DFT results

Calculations on ScYN2 (space group C2/m) with PBE (remark: doubtful: it includes the strain energy of another functional's geometry) yield a formation energy per atom of -1.81 eV per atom.
With r2SCAN, we obtain for a sheet of As2O3 an electron affinity χ of 2.09 eV.
Calculations on a sheet of GeS2 (uniaxial strain of +1.5% in the sheet plane, transverse to the shortest primitive vector) with WC yield an electron affinity χ of 4.30 eV.
With r2SCAN+D3(BJ), we obtain for ordered CdTe0.5Se0.5 (space group Cm) (uniaxial [010] strain of +3%) a directionally averaged hole effective mass (harmonic mean) of 0.243 m0.
Calculations on FeP2S4 (space group Pnma) (under 3 GPa) with RPBE (remark: doubtful) yield a calculated electronic band gap of 0.26 eV.
Calculations on MoReS4 (space group P-3m1) (at 4 GPa) with rev-vdW-DF2 yield a DOS near E_F (about ±0.4 eV) of 0.424 states/eV per atom.
With PBEsol, we obtain for InAs (uniaxial [111] strain of -1.5%) a cell volume per atom of 28.0 Å^3/atom. When unstrained InAs (F-43m) is measured, the volume is 27.79 Å³/atom (diffraction).
Calculations on 3R-MoSe2 (+1.5% biaxial strain parallel to (0001)) with LDA yield a calculated electronic band gap of 0.65 eV. Measurements on MoSe2 (R3m) find an optical gap of 1.54 eV (nanostructure, 1 layer, photoluminescence).